Computed values

Within SevenNet-l3i5 (machine-learned potential), TaNb<sub>2</sub>N<sub>3</sub> (space group C2/m) is found to have a mean atomic volume of 11 A^3/atom.

Sn4SOSeTe (space group Pm) was studied in rVV10, where its mean atomic volume equals 28 A^3/atom.

HfMoO<sub>5</sub> (space group C2) was studied in HSE06@PBE, where its calculated direct gap E<sub>g</sub>,dir equals 3.695 eV.

Zn2PI (space group R3m) (at 1 GPa) was studied in DFT-PBEsol, where its calculated electronic band gap equals 0.8 eV.

Within HSE06@PBE, tetragonal ordered NaAgSe0.25S0.25Te0.5 (space group #107) ((001) biaxial strain, ε = +1.2%) is found to have a calculated direct gap E<sub>g</sub>,dir of 0.942 eV.

Within DFT (LDA), MnFeSe<sub>2</sub> (space group P-4m2) (-1.2% biaxial strain in the (001) plane) is found to have a net magnetization of 0.4 Bohr magnetons per atom.

Within DFT-PBEsol, CuPt-ordered InAs<sub>0.5</sub>Sb<sub>0.5</sub> (space group R3m) (+1.5% biaxial strain in the (10-10) plane) is found to have a mean atomic volume of 32 A^3/atom.

ordered GaSe<sub>0.875</sub>S<sub>0.125</sub> (space group Cm) was studied in HSE06@PBE, where its calculated electronic band gap equals 1.6 eV.

α-GeTe (space group R3m) (at 4 GPa) was studied in DFT-PBE, where its mean atomic volume equals 25 A^3/atom. Experiment gives GeTe (Fm-3m) at ambient pressure a volume of 26.81 Å³/atom (diffraction).

Pb2HfNbO6 (space group #160) was studied in SevenNet-l3i5 (machine-learned potential), where its enthalpy of formation equals -2.2 eV atom⁻¹.

Within PET-OMat-S (machine-learned potential), RuCo<sub>4</sub>Si<sub>10</sub> (space group C2/m) is found to have an enthalpy of formation of -0.4 eV atom⁻¹.

Within MACE-MPA-0 (machine-learned potential), MgVPBr (space group Pmm2) (remark: without LO-TO splitting) is found to have a top zone-centre optical mode of 370 cm-1.

Within DFT-PBEsol, SnZrN2 (space group Ima2) is found to have a mean atomic volume of 17 A^3/atom.

Within r²SCAN+rVV10, fcc Au is found to have a mean atomic volume of 17 A^3/atom. As measured, Au (Fm-3m) has a volume of 16.88 Å³/atom (293 K, diffraction).

Within PET-OMat-S (machine-learned potential), Al3SbAs2 (space group I-4m2) (remark: without LO-TO splitting) is found to have a top zone-centre optical mode of 360 cm-1.

ZnS (space group P6<sub>3</sub>mc) (+1.6% biaxial strain in the (11-20) plane) was studied in Stillinger-Weber (force field), where its elastic strain energy equals 2.960 meV/atom and its mean in-plane stress (negative in compression) equals 1.510 GPa.

Within DFT-PBE, Cd<sub>2</sub>HgTe<sub>3</sub> (space group I-4m2) is found to have a D<sub>calc</sub> of 6.186 g/cm^3, a ⟨d<sub>NN</sub>⟩ of 2.860 angstrom, a lattice parameter along the a axis of 4.687 angstrom, a c lattice constant of 19.75 angstrom and a mean distance between the mercury site and the 4 closest atoms of 2.876 angstrom.

PdSeS (space group Pca2<sub>1</sub>) (+2% biaxial strain in the (001) plane) was studied in rev-vdW-DF2, where its elastic strain energy equals 6.266 meV/atom and its mean in-plane stress (negative in compression) equals 2.169 GPa.

Cs<sub>2</sub>SiTe<sub>4</sub> (space group P-1) was studied in DFT-PBEsol (remark: doubtful), where its direction-averaged hole mass m<sub>h</sub> (harmonic mean) equals 0.559 m_e.

Within HSE06@PBE, B4N3P (space group P-6m2) is found to have a calculated electronic band gap of 0.4 eV.

TiSi<sub>3</sub>O<sub>8</sub> (space group R3m) (at 1.5 GPa) was studied in rigid-ion Morse (force field), where its mean atomic volume equals 18 A^3/atom.

Within PBE+D3(BJ), NaS (space group F-43m) (remark: doubtful: it includes the strain energy of another functional's geometry) is found to have a ΔE (vs. P63/mmc phase) of 829.0 meV/atom.

Within DFT-r2SCAN, Cr<sub>3</sub>Si (space group Fm-3m) (remark: doubtful) is found to have a DOS near E<sub>F</sub> (about ±0.2 eV) of 0.416 states/eV per atom, an average Fermi velocity of 3.148 10⁵ m/s, a near-E<sub>F</sub> spin polarization of -94.73 % and a maximum site-projected spin moment of 1.652 μB.

orthorhombic perovskite KNbO<sub>3</sub> (-2% uniaxial strain along [100]) was studied in PET-OMAD-S+D3(BJ) (machine-learned potential), where its mean atomic volume equals 12 A^3/atom. When unstrained KNbO3 (Amm2) is measured, the volume is 12.94 Å³/atom (diffraction).